Computed values

HSE predicts that HgCd2Se2S (Cmc2_1) has a computed min. direct gap of 1.20 eV. HSE gives Ba2ZnTeO6 (C2/m) a computed min. direct gap of 3.85 eV. HSE gives Ge3Te2Se (P-3m1) a computed min. direct gap of 0.42 eV. HSE gives K2DyCl5 (Pnma) (remark: 4f levels left out) a computed min. direct gap of 6.47 eV and a computed band gap with SOC of 6.39 eV. HSE gives ZnInAsSe (Pmn2_1) a computed min. direct gap of 1.03 eV. HSE gives ordered In0.5Ga0.5N (Pmc2_1) a computed min. direct gap of 1.59 eV. Experiment gives In0.5Ga0.5N (alloy, wurtzite, P63mc) a band gap of 1.75 eV (film, 295 K, optical absorption). HSE predicts that BaGaGe2As3 (Pnma) has a computed min. direct gap of 1.01 eV. HSE gives chalcopyrite CdSnP2 (I-42d) a computed min. direct gap of 1.15 eV. Experiment gives it a band gap of 1.17 eV (chalcopyrite). HSE gives Sr2ScGaO5 (Ima2) a computed min. direct gap of 4.53 eV, a ρ of 4.82 g/cm3 and a formation energy with respect to competing phases of -26 meV per atom. HSE gives Ag3Zn2SbO6 (R-3c) a computed min. direct gap of 1.82 eV. HSE gives RaCa2O3 (P-3m1) a computed min. direct gap of 3.87 eV and a computed band gap with SOC of 3.65 eV. r2SCAN+rVV10 predicts that Ga6SnTe10 (C2) has a computed min. direct gap of 0.99 eV. HSE gives Ca5Ge3O11 (P-1) a computed min. direct gap of 5.19 eV and a computed band gap with SOC of 5.19 eV. r2SCAN+rVV10 gives Te2O5 (P2_1) a computed min. direct gap of 2.66 eV. HSE gives Ho3Au3Sb4 (I-43d) (remark: 4f levels left out) a computed min. direct gap of 1.14 eV. HSE predicts that AgCuZnSiTe4 (I-4) has a computed min. direct gap of 1.66 eV.